Calculated properties

At the HSE06+D3 level, C6H10Cl4N4Pt [P-1] shows a calculated band gap of 3.87 eV. According to MS0, V4CrRu [P4/mmm] has a calculated band gap of 0.00 eV. According to PBEsol, tetragonal LiAgSnN<sub>2</sub> [P-4m2, tetragonal] has a calculated band gap of 0.00 eV. At the evGW@r2SCAN level, monoclinic BaSrO<sub>4</sub> [C2/m, monoclinic] (at 4 GPa) shows a calculated band gap of 5.41 eV. According to r2SCAN, CsNaCd2P2 [P4mm] (on the lattice of CsNaMg2P2) has a calculated band gap of 0.66 eV. According to HSE06, tetragonal Li<sub>3</sub>PuO<sub>4</sub> [I4/mmm, tetragonal] (remark: doubtful) has a calculated band gap of 0.00 eV. According to HSE06, monoclinic TiPt<sub>2</sub>Se<sub>5</sub>Te [Cm, monoclinic] has a calculated band gap of 0.59 eV. According to SCAN, tetragonal V<sub>5</sub>MnSi<sub>2</sub> [P-4m2, tetragonal] (uniaxial strain ε = +1.5% along [001]) has a calculated band gap of 0.00 eV. At the HSE06 level, cubic Sr<sub>2</sub>AlNbO<sub>6</sub> [Fm-3m, cubic] ((001) in-plane biaxial strain of +3%, no out-of-plane cell relaxation) shows a calculated band gap of 4.43 eV. According to DD-r2SCANH, monoclinic In<sub>2</sub>HfSiO<sub>7</sub> [Cm, monoclinic] has a calculated band gap of 5.74 eV. At the r2SCAN level, tetragonal W<sub>6</sub>PtRh [P4/mmm, tetragonal] shows a calculated band gap of 0.00 eV. According to revTPSS, trigonal Ag<sub>2</sub>TcF<sub>6</sub> [P-3m1, trigonal] has a calculated band gap of 0.00 eV. According to PBEsol, monoclinic Au<sub>2</sub>Ag<sub>2</sub>Ga [C2/c, monoclinic] has a calculated band gap of 0.00 eV. According to WC, orthorhombic SrCa<sub>3</sub>Rh<sub>2</sub>Ag<sub>2</sub>N<sub>2</sub> [Fmmm, orthorhombic] has a calculated band gap of 0.00 eV. At the HSE06 level, hexagonal SiO<sub>2</sub> [P6<sub>3</sub>22, hexagonal] (uniaxial strain ε = -1.6% along [0001]) shows a calculated band gap of 7.29 eV. In the lab, unstrained SiO2 (quartz, P3121) shows a band gap of 9.0 eV (approximate). According to r2SCAN, tetragonal KLiSn<sub>4</sub>Cl<sub>10</sub> [I422, tetragonal] has a calculated band gap of 3.26 eV. At the WC level, Pt [Fm-3m] shows a calculated band gap of 0.00 eV. When it is measured, the band gap is 0 eV (a metal, no gap). According to rev-vdW-DF2, HP1-SiS2 [P21/c] (-3.6% uniaxial strain along [001]) has a calculated band gap of 2.94 eV. At the r2SCAN level, rhombohedral Ru<sub>2</sub>Ag<sub>2</sub>Co [R3m, rhombohedral] shows a calculated band gap of 0.00 eV. At the r2SCAN+rVV10 level, tetragonal Sr<sub>4</sub>ZnCdSi<sub>4</sub>O<sub>2</sub>S<sub>12</sub> [P-4, tetragonal] shows a calculated band gap of 3.73 eV. According to r2SCAN, monoclinic ScWMo<sub>4</sub> [C2/m, monoclinic] (uniaxially strained by +2% along [001], zero transverse strain) has a calculated band gap of 0.00 eV. According to HSE12s, cubic CoGe [F-43m, cubic] has a calculated band gap of 0.00 eV. In experiments on CoGe (P213), the band gap is 0 eV (metallic, no gap). At the HSE06 level, trigonal MnAs<sub>2</sub>O<sub>6</sub> [P-31m, trigonal] (constrained to the MnSb<sub>2</sub>O<sub>6</sub> lattice) shows a calculated band gap of 1.72 eV. According to HSE06, monoclinic Ag<sub>2</sub>HgSnS<sub>2</sub>Se<sub>2</sub> [Cm, monoclinic] has a calculated band gap of 0.65 eV. According to r2SCAN, tetragonal CaCuAsF [P4/nmm, tetragonal] (uniaxially strained by +1% along [100], zero transverse strain) has a calculated band gap of 0.00 eV. According to HSEsol, monoclinic Ti<sub>3</sub>Co<sub>7</sub> [C2/m, monoclinic] (at 10 GPa) has a calculated band gap of 0.00 eV. According to SG4, orthorhombic BaCrO<sub>4</sub> [Pnma, orthorhombic] has a calculated band gap of 2.76 eV. Experimentally, BaCrO4 (Pnma) has a band gap of 2.6 eV. At the PBEsol+DMFT level, hexagonal Ni<sub>2</sub>Mo<sub>3</sub>O<sub>8</sub> [P6<sub>3</sub>mc, hexagonal] (uniaxial strain ε = +1% along [0001]) (remark: doubtful: a label or description may not fit the structure that was computed) shows a calculated band gap of 0.67 eV. As measured, unstrained Ni2Mo3O8 (polar hexagonal A2Mo3O8 (kamiokite type), P63mc) has a band gap of 1.7 eV (single crystal, optical transmittance). According to HSE06, monoclinic Zn<sub>3</sub>Sn<sub>3</sub>Se<sub>4</sub>Te<sub>2</sub> [C2/m, monoclinic] has a calculated band gap of 0.00 eV. According to r2SCAN, L12 Pt<sub>3</sub>Sn [Pm-3m, cubic] ([110], [001] shear strain component = +3.6%) has a calculated band gap of 0.00 eV. At the HSE03 level, tetragonal HfMn<sub>2</sub>Cu<sub>3</sub> [P4/mmm, tetragonal] (remark: doubtful: it relaxed to a cell whose proportions differ from the given one's by over 8%) shows a calculated band gap of 0.00 eV. At the HSE06 level, tetragonal UCo<sub>2</sub>Ge<sub>2</sub> [I4/mmm, tetragonal] ((001) in-plane biaxial strain of +2.4%, no out-of-plane cell relaxation) shows a calculated band gap of 0.00 eV. Experiment gives unstrained UCo2Ge2 (LT, ThCr2Si2 type, I4/mmm) a band gap of 0 eV (a metal, no gap).